Calculated properties

crystal, symmetry, case, theory, result, experiment
ZrSn2N4, "P4_122, no. 91", -, r²SCAN+rVV10, formation energy -0.6 eV per atom, -
B2F4, P21/c, -, DD-r²SCANH, theoretical band gap 10.7 eV, -
YWC2, Pnma, -, r2SCAN, density 9.46 g/cm³; energy above competing phases 6 meV/atom; cohesive energy 7.21 eV/atom; states at Fermi level 0.28 per eV per atom, -
CsIn2SbSe2, "P-4m2, no. 115", -, HSE06, theoretical band gap 0.9 eV, -
CaBe2Ge2, I4/mmm, no spin, r2SCAN, density 4.22 g/cm³; cohesive energy 3.78 eV/atom; states at Fermi level 0.199 per eV per atom, "CaBe2Ge2 (CaBe2Ge2 type, P4/nmm): density = 4.21 g/cm³ (X-ray diffraction)"
Ca7AgZn8O16, Pm, -, r²SCANh, theoretical band gap 1.4 eV, -
CaZn3Al2, "P6/mmm, no. 191", -, r2SCAN, density 4.45 g/cm³; cohesive energy 2.52 eV/atom; states at Fermi level 0.308 per eV per atom, -
K2TaNbO6, "P4mm, no. 99", (110) surface plane, r2SCAN, ionization energy 6.2 eV, -
AgCoP2S6, C2, -, r²SCAN+rVV10, magnetic moment 0.0 μB per atom, -
Nd2Sc13Hf15N30, "C2/m, no. 12", -, r2SCAN, shear modulus 174 GPa; Young's modulus 419 GPa, -
C17H23, "P-3, no. 147", -, r²SCAN+rVV10, volume 8 Å³ per atom, -
carborundum (SiC), "P6_3, no. 173", -, HSE06, theoretical least direct gap 3.38 eV; density 3.20 g/cm³; energy above competing phases 39 meV/atom, "SiC (3C, F-43m): smallest direct gap = 6.0 eV (298 K); SiC (hexagonal, P63mc): density = 3.2 g/cm³ (300 K)"
orthorhombic perovskite lanthanum gallium oxide, -, -, r2SCAN, volume 12 Å³ per atom, volume = 11.78 Å³/atom (diffraction)
Ag3BS3, R3c, -, r2SCAN, formation energy -0.2 eV per atom, -
orthorhombic beryllium silicon nitride, -, -, an optimally tuned hybrid, theoretical band gap 7.4 eV, -
magnesium telluride (MgTe), "P4_2/mnm, no. 136", -, HSE06, theoretical band gap 3.3 eV, "MgTe (zincblende, F-43m): band gap = 3.4 eV (direct, low temperature)"